LDA predicts that CaTi$_2$O$_4$ (Cmcm) has a density of states within about 0.4 eV of the Fermi level of 0.435 states/eV per atom.

N12-SX gives the (010) surface of InAlTe3 (Cc) (12.9 Å film) an electron affinity of 3.85 eV.

r2SCAN+SOC gives CaBi (P6$_3$/mmc) (remark: doubtful: it includes the strain energy of another functional's geometry) a formation energy of -0.92 eV per atom.

r2SCAN+SOC gives Hf at the Y position in YPdZn (P31m) (1 in every 9 substituted) a density of states within about 0.4 eV of the Fermi level of 0.635 states/eV per atom.

PBEsol gives the (010) surface of La6SbBi5 (C2/m) (13.9 Å film) a surface energy of 0.96 J/m².

PET-OMat-S (machine-learned potential) predicts that a (1 1 0)-oriented Mg$_3$Ir$_2$Ag surface (P4/mmm) (slab thickness = 6.7 Å) has a surface energy of 1.37 J/m².

HSE06 gives a (1 0 0)-oriented SrMg$_4$Ga$_2$ surface (Cmmm) (slab thickness = 11.3 Å) (remark: doubtful: it includes the strain energy of another functional's geometry) a surface energy of 0.88 J/m².

r2SCAN+D3(BJ)-ATM predicts that F at the O position in Zr$_6$NO (P$\bar{3}$1c) (1 in every 4 substituted) has a substitution energy of 1.77 eV.

AM05 predicts that a (11$\bar{2}$0)-oriented In$_3$Al$_2$P$_3$Sb$_2$ surface (R3m) (slab thickness = 4.2 Å) has an ionization energy of 5.16 eV.

HSE06 predicts that a film with its surfaces parallel to the (001) planes of HfZr$_2$Rh$_3$ (around 15 Å in thickness, indices relative to the ordered structure's axes, outermost Rh exchanged for Co) has a density of states within about 0.2 eV of the Fermi level of 0.376 states/eV per atom.

optB88-vdW predicts that a film with its surfaces parallel to the (101) planes of ZrTiAg (~10 Å thick) has a density of states within about 0.2 eV of the Fermi level of 1.273 states/eV per atom.

mBEEF gives Mo substituting for Ge in L12 Ni3Ge (Pm-3m) (25% Mo) a density of states within about 0.4 eV of the Fermi level of 0.692 states/eV per atom.

MS1 predicts that Pt (Fm-3m) has a density of states within about 0.4 eV of the Fermi level of 1.438 states/eV per atom.

HSE06 gives a (1 1 0)-oriented Nb$_3$Ru$_4$Al surface (P4/mmm) (slab thickness = 6.5 Å) a calculated band gap of 0.00 eV.

Stillinger-Weber (force field) gives Cd2Zn3SeSTe3 (Cm) a bulk modulus of 58 GPa.

HSE03 predicts that WCoPt$_2$ (I4/mmm) has a magnetic moment of 0.64 μB per atom.

r2SCAN predicts that La$_2$InGe$_2$ (P4/mbm) has a density of states within about 0.4 eV of the Fermi level of 0.449 states/eV per atom, a shear modulus (Hill average) of 34.05 GPa, a Young's modulus (Hill average) of 86.22 GPa, an elastic constant C11 of 81.86 GPa, an elastic constant C12 of 39.88 GPa and an elastic constant C13 of 52.27 GPa.

HSE06 gives Ge at the Sn position in Sr$_2$SnO$_4$ (P4$_2$/ncm) (1 in every 4 substituted) (remark: doubtful: this method may have relaxed the cell to another structure than the given one) a substitution energy of -0.18 eV.

optB88-vdW gives the (11-20) surface of SrInAlGe2 (P3m1) (8.7 Å film) (remark: doubtful: it includes the strain energy of another functional's geometry) a surface energy of 0.69 J/m².

r2SCAN gives La$_3$NiInS$_7$ (P6$_3$) (remark: not the ground state) a lattice constant a of 10.11 Å and a lattice constant c of 6.390 Å. In experiments on La3NiInS7 (P63), a = 10.147, c = 6.283 Å (173 K, X-ray diffraction).

PBEsol predicts that the (110) surface of HfCu4Zn4 (I4/mmm) (11.9 Å film) has a surface energy of 1.35 J/m².

PBEsol gives a (10-11) film of MgZr2 (about 14 Å thick, with In for the outermost Mg) a mean distance to the nearest neighbour of 3.040 Å, a height between the outermost atoms of 11.41 Å and a distance from a replaced site to the nearest atom of the rest of the film of 3.151 Å.

HSE06 predicts that Zr2Pd9Cu (P4/mmm) has a density of states within about 0.4 eV of the Fermi level of 0.377 states/eV per atom.

LDA gives a (1 0 1)-oriented TaCo$_8$ surface (I4/mmm) (slab thickness = 9.6 Å) a magnetic moment of 1.13 μB per atom.